Simulation summary

Formula	Symmetry	Theory	Cell volume per atom [Å³ per atom]	measured
orthorhombic KCN	Pmmn	BLYP	24	-
α-Cs3Sb2Cl9	P321	B3LYP	38	volume 33.68 Å³/atom (diffraction)
cubic Al2Ca3Si3O12	Ia-3d	DFT (LDA)	10	volume 10.38 Å³/atom (156 K, diffraction)
pseudowollastonite-type SrSiO3	-	DFT (LDA)	14	volume 14.92 Å³/atom (293 K, diffraction)
rocksalt SrO	Fm-3m	HSEsol	17	volume 14.99 Å³/atom (diffraction)
SrFe2As2	I4/mmm	BLYP	20	volume 19.04 Å³/atom (diffraction)
B2 CoZr	Pm-3m	r2SCAN+rVV10	16	volume 16.09 Å³/atom (diffraction)
langbeinite Tl2Cd2S3O12	-	vdW-DF-cx	14	volume 14.69 Å³/atom (diffraction)
rhombohedral sodium lutetium sulfide NaLuS2	R-3m	rev-vdW-DF2	21	volume 21.69 Å³/atom (300 K, diffraction)
almandine (Al2Fe3Si3O12)	-	rVV10	10	volume 9.57 Å³/atom (293 K, diffraction)
V	Im-3m	vdW-DF-cx	13	volume 13.85 Å³/atom (300 K, diffraction)
trigonal iron bromide FeBr2	P-3m1	BEEF-vdW	27	volume 25.63 Å³/atom (293 K, diffraction)
LiF	Fm-3m	AM05	8	volume 8.17 Å³/atom (diffraction)
rutile MgF2	P42/mnm	PET-OMat (a learned potential that was trained on PBE), at its own relaxed structure and not DFT's	11	volume 10.88 Å³/atom (diffraction)
Zr2Ga	I4/mcm	BEEF-vdW	21	volume 20.39 Å³/atom (diffraction)
EuBiW2O9	Pnma	DFT-PBEsol	14	volume 13.99 Å³/atom (293 K, diffraction)
filled skutterudite Os4EuSb12	-	RPBE	25	-
Mg3Cd	P63/mmc	DFT (LDA)	20	-
orthorhombic Pb2V3O18Se5	Pnma	B3LYP	16	volume 14.74 Å³/atom (293 K, diffraction)
CaTa2O6	Pnma	r2SCAN+D4	12	volume 12.41 Å³/atom (diffraction)
hexagonal yttrium indium oxide YInO3	P63cm	revPBE+D3	14	volume 13.86 Å³/atom (diffraction)
Na2ZnGe2S6	Cc	HSE06+D3	22	volume 22.68 Å³/atom (293 K, diffraction)
L21 AlZrNi2	-	B3LYP	15	-
natrotantite (Ta4Na2O11)	-	DFT-PBE	12	volume 11.99 Å³/atom (diffraction)
perovskite MgKF3	-	optB88-vdW	13	volume 12.67 Å³/atom (diffraction)
GaV4S8	F-43m	DFT-HSE06	18	volume 17.34 Å³/atom (diffraction)
A15 Mo3Si	Pm-3n	DFT (LDA)	14	volume 14.64 Å³/atom (diffraction)
dimorphite (As4S3)	Pnma	HSE06+D3	24	volume 26.28 Å³/atom (diffraction)
Ba2NiWO6	Fm-3m	DFT-PBEsol	13	volume 13.11 Å³/atom (diffraction)
cubic perovskite CaCsCl3	Pm-3m	vdW-DF-cx	31	-
akermanite MgCa2Si2O7	-	RPBE	14	volume 12.81 Å³/atom (300 K, diffraction)
Na2Ti2Sb2O	I4/mmm	revPBE	21	volume 20.40 Å³/atom (diffraction)